Compound; Symmetry; Case; Theory; Remark; Result; observed
monoclinic Bi1 Cs1 O2; No. 15; -; DFT-PBE; -; heat of formation -1.3 eV atom⁻¹; -
orthorhombic Ba1 Ge1; No. 63; uniaxially strained by -1% along [100]; PBE+D3(BJ); -; "electronic density of states near the Fermi level (within about 0.2 eV) 0.332 states/eV per atom; average vF 3.976 10⁵ m/s"; -
orthorhombic Ge1 Li2 O3; No. 36; (010) in-plane biaxial strain of +1%; DFT-PBE; doubtful; directional harmonic mean hole mass ⟨1/mh*⟩⁻¹ 3.066 m0; -
trigonal ordered SnS₀.₅Se₁.₅; No. 164; -; r2SCAN+D3(BJ); -; atomic volume 25 Å^3/atom; -
monoclinic Hf2 O8 Sn1 Zr1; No. 12; -; MACE-MPA-0 (machine-learned potential); -; "shear modulus (VRH average) 96.38 GPa; Hill-averaged Young's modulus 255.1 GPa; isotropic Poisson ratio (VRH) 0.323; polycrystalline longitudinal sound velocity 6.530 km s⁻¹; polycrystalline transverse sound velocity 3.338 km s⁻¹; Debye temperature (elastic) 498.9 K"; -
tetragonal Se2 Zr1; No. 137; -; DFT-PBE; -; atomic volume 24 Å^3/atom; -
cubic perovskite SrCoO₃; -; (001) in-plane biaxial strain of -1%; DFT-PBEsol; -; "crystallographic density Dx 6.043 g/cc; average nearest-neighbor distance ⟨dNN⟩ 2.033 angstrom; min. O–1NN distance 1.869 angstrom; longest O bond length in the first coordination shell 1.912 angstrom; lattice strain perpendicular to the (001) planes 1.278 %"; unstrained SrCoO3 (perovskite, Pm-3m): density 5.605 g/cm³ (from unit-cell volume)
rhombohedral N3 V1 W2; No. 155; -; DFT (LDA); -; electronic density of states near the Fermi level (within about 0.4 eV) 0.483 states/eV per atom; -
monoclinic Al1 In1 N4 Sc2; No. 8; -; DFT-PBE; -; "min. N–1NN distance 2.113 angstrom; longest N bond length in the first coordination shell 2.364 angstrom"; -
rhombohedral ordered Sc₀.₅In₀.₅N; No. 166; +3% [0001] uniaxial strain, lateral dimensions fixed; PET-MAD-S 1.6 (machine-learned potential); -; "E_strained − E_unstrained 12.80 meV/atom; uniaxial normal stress (compression negative) 11.18 GPa"; -
rhombohedral ordered Sc₀.₅Al₀.₅N; No. 166; -; rev-vdW-DF2; -; calculated minimum vertical band gap 2.555 eV; -
Bi2 Ge1 S2 Te2; -; two-dimensional crystal; hybrid DFT (HSE06); -; calculated minimum vertical band gap 1.616 eV; -
hexagonal P1 W1; No. 187; -; PET-MAD-S 1.6 (machine-learned potential); -; lowest Γ-point phonon frequency excluding acoustic modes (imaginary reported as negative) 327.3 cm^-1; -
BeZn2S2Se; P3m1; -; DFT-PBEsol; -; "C13 45.32 GPa; C33 156.6 GPa; C44 33.24 GPa; isotropic Poisson ratio (VRH) 0.294; polycrystalline longitudinal sound velocity 5.483 km s⁻¹; polycrystalline transverse sound velocity 2.963 km s⁻¹"; -
WO3; P-421m; +2% biaxial strain in the (001) plane, other dimensions held; DFT-PBE; doubtful; directional harmonic mean hole mass ⟨1/mh*⟩⁻¹ 1.889 m0; -
monoclinic F11 Li1 Mn1 Zr2; No. 12; -; PBE+U; -; largest atomic spin magnetic moment 4.690 μ_B; -
monoclinic Au1 P2 Sb1 Se6; No. 5; -; r2SCAN+rVV10; doubtful: it includes the strain energy of another functional's geometry; heat of formation -0.1 eV atom⁻¹; -
trigonal ordered GaSe₀.₂₅S₀.₇₅; No. 156; -2.4% biaxial strain in (0001), no Poisson relaxation; GW (G0W0@PBE); -; calculated bandgap energy 2.3 eV; -
Cs2PdF6; Fm-3m; on the lattice of Rb2PdF6; HSE06@PBE; -; calculated minimum vertical band gap 4.486 eV; -
tetradymite-type Sb₂SeTe₂; No. 166; -; rev-vdW-DF2; without LO-TO splitting; highest phonon wavenumber at q = 0 (without LO–TO splitting) 173 cm^-1; highest zone-centre phonon 168 cm⁻¹ (rhombohedral tetradymite-type, 300 K, polarised micro-Raman)
orthorhombic Mg1 O3 Zn2; No. 36; -; DFT-PBE; -; atomic volume 12 Å^3/atom; -
cuprite-type Au₂O; -; -; HSE06+D3(BJ); -; calculated bandgap energy 1.1 eV; -
trigonal Al1 B3 N2 P2; No. 156; -; rev-vdW-DF2; -; heat of formation -0.2 eV atom⁻¹; -
tetragonal Co3 Cu3 Pt2; No. 115; +2.25% [001] uniaxial strain, lateral dimensions fixed; BLYP; -; "electronic density of states near the Fermi level (within about 0.2 eV) 1.080 states/eV per atom; spin polarization ratio near the Fermi energy -66.22 %; largest atomic spin magnetic moment 1.759 μ_B"; -
orthorhombic ordered Mo₀.₇₅W₀.₂₅S₂; No. 44; -; DFT (LDA); -; B0 69 GPa; -
monoclinic Ge1 La2 O7 Si1; No. 8; -; MACE-MPA-0 (machine-learned potential); -; B0 104 GPa; -
hexagonal Bi1 Cl2 P2 Ta1; No. 187; -; r2SCAN+D3(BJ); -; "crystallographic density Dx 6.869 g/cc; average nearest-neighbor distance ⟨dNN⟩ 2.725 angstrom; a 3.213 angstrom; cell parameter along the c axis 14.13 angstrom; average nearest-neighbor distance at the 6-coordinate Bi site 2.901 angstrom"; -
monoclinic B4 Co2 Ni1 Pt1; No. 6; -; DFT-PBEsol; -; electronic density of states near the Fermi level (within about 0.2 eV) 0.520 states/eV per atom; -
orthorhombic Al3 Rh1 Ru2; No. 47; -; DFT (LDA); -; atomic volume 13 Å^3/atom; -
monoclinic ordered Ta₀.₅Nb₀.₅C; No. 12; -; MACE-MPA-0 (machine-learned potential); -; atomic volume 11 Å^3/atom; -
FeCoNi2B4; Pm; -; DFT-PBEsol; -; electronic density of states near the Fermi level (within about 0.2 eV) 0.413 states/eV per atom; -
Cl2 P2 Ti1 Zr1; -; two-dimensional crystal, strained +1% along both in-plane axes; DFT (LDA); doubtful; vacuum work function 5.8 eV; -